Simulation summary

tetragonal Cu₅Ni (P4/mmm) was studied in HSE06 hybrid DFT (remark: without LO-TO splitting), where its maximum zone-center phonon frequency (no LO-TO splitting) equals 260 cm^-1.

orthorhombic Mg₂PtPd (Cmmm) was studied in PET-MAD-S 1.6 (machine-learned potential) (remark: without LO-TO splitting), where its maximum zone-center phonon frequency (no LO-TO splitting) equals 300 cm^-1.

hexagonal TiNbAl (P6₃/mmc) ([112̄0]–[11̄00] shear strain: +3.6%) was studied in HSE06 hybrid DFT (remark: without LO-TO splitting), where its maximum zone-center phonon frequency (no LO-TO splitting) equals 367 cm^-1.

tetragonal PtNi₅ (P4/mmm) was studied in EAM (force field) (remark: without LO-TO splitting), where its maximum zone-center phonon frequency (no LO-TO splitting) equals 306 cm^-1.

Within r2SCAN meta-GGA, rhombohedral CdNiC₂O₆ (R3̄) ((0001) biaxial strain, ε = +2%) (remark: without LO-TO splitting) is found to have a maximum zone-center phonon frequency (no LO-TO splitting) of 1403 cm^-1.

Within MACE-MPA-0 (machine-learned potential), rhombohedral Pb₄SnTe₅ (R3̄m) ((0001) biaxial strain, ε = -3%) (remark: without LO-TO splitting) is found to have a maximum zone-center phonon frequency (no LO-TO splitting) of 142 cm^-1.

Cs2TeO4 (I4/mmm) was studied in DFT (PBEsol) (remark: without LO-TO splitting), where its maximum zone-center phonon frequency (no LO-TO splitting) equals 722 cm^-1.

tetragonal Mo₄WRu₃ (I4/mmm) was studied in DFT (PBEsol) (remark: without LO-TO splitting), where its maximum zone-center phonon frequency (no LO-TO splitting) equals 211 cm^-1.

beta-MoB ((001) biaxial strain, ε = +1.6%) was studied in DFT (PBEsol) (remark: without LO-TO splitting), where its maximum zone-center phonon frequency (no LO-TO splitting) equals 718 cm^-1.

rhombohedral NaPt₂Te₃ (R3̄m) was studied in PET-OMAD-S+D3(BJ) (machine-learned potential) (remark: doubtful: it relaxed to a cell whose proportions differ from the given one's by over 8%; without LO-TO splitting), where its maximum zone-center phonon frequency (no LO-TO splitting) equals 202 cm^-1.

cinnabar-type CdTe (under uniaxial strain of +1% in the [11̄00] direction, other dimensions fixed) was studied in r2SCAN meta-GGA (remark: without LO-TO splitting), where its maximum zone-center phonon frequency (no LO-TO splitting) equals 158 cm^-1. As measured, unstrained CdTe (F-43m) has a highest zone-centre phonon of 141 cm⁻¹ (Raman scattering).

Within DFT (PBEsol), orthorhombic InSnSb₂ (Cmmm) (lattice fixed to that of AuSnSb₂) (remark: without LO-TO splitting) is found to have a maximum zone-center phonon frequency (no LO-TO splitting) of 155 cm^-1.

Within DFT (PBEsol), VB2 (R-3m) (remark: without LO-TO splitting) is found to have a maximum zone-center phonon frequency (no LO-TO splitting) of 1007 cm^-1.

AlB2N3 (P-4m2) was studied in DFT (PBEsol) (remark: without LO-TO splitting), where its maximum zone-center phonon frequency (no LO-TO splitting) equals 1151 cm^-1.

Al2GaN2As (P3m1) was studied in HSE06 hybrid DFT (remark: without LO-TO splitting), where its maximum zone-center phonon frequency (no LO-TO splitting) equals 666 cm^-1.

rhombohedral GeBi₂S₄ (R3̄m) was studied in r²SCAN+rVV10 (remark: without LO-TO splitting), where its maximum zone-center phonon frequency (no LO-TO splitting) equals 277 cm^-1.

Al5PBi2Sb2 (R3m) (+0.8% biaxial strain in the (0001) plane) was studied in r2SCAN meta-GGA (remark: without LO-TO splitting), where its maximum zone-center phonon frequency (no LO-TO splitting) equals 417 cm^-1.

monoclinic Y₄VP₂Se (P2/m) was studied in r2SCAN meta-GGA (remark: without LO-TO splitting), where its maximum zone-center phonon frequency (no LO-TO splitting) equals 307 cm^-1.

Within BEEF-vdW, orthorhombic GaAl₂As₂Sb (Imm2) (remark: without LO-TO splitting) is found to have a maximum zone-center phonon frequency (no LO-TO splitting) of 338 cm^-1.

FrCsAgScCl6 (F-43m) was studied in r2SCAN meta-GGA (remark: without LO-TO splitting), where its maximum zone-center phonon frequency (no LO-TO splitting) equals 292 cm^-1.

Within PET-MAD-S 1.6 (machine-learned potential), TaNbPt2 (C2/m) (+0.8% biaxial strain in the (001) plane) (remark: without LO-TO splitting) is found to have a maximum zone-center phonon frequency (no LO-TO splitting) of 244 cm^-1.

Within HSE06 hybrid DFT, orthorhombic YNi₄Ge (Cmmm) (remark: without LO-TO splitting) is found to have a maximum zone-center phonon frequency (no LO-TO splitting) of 312 cm^-1.

orthorhombic Hf₂Pd₂LiAg (Amm2) was studied in HSE06 hybrid DFT (remark: without LO-TO splitting), where its maximum zone-center phonon frequency (no LO-TO splitting) equals 469 cm^-1.

monoclinic Ta₃Nb₃As₃Sb₂P (C2) (at 2 GPa) was studied in DFT (PBEsol) (remark: without LO-TO splitting), where its maximum zone-center phonon frequency (no LO-TO splitting) equals 368 cm^-1.